- monoclinic C₆H₇NO₃ in #11, at 1.5 GPa: rVV10 volume 8.4 Å^3/atom [measured: C6H7NO3 (P21/m) at ambient pressure: volume 9.54 Å³/atom (200 K, diffraction)]
- cubic BaSrTiRuO₆ in #216: MS-PBEl magnetic moment per atom 0.20 Bohr magnetons per atom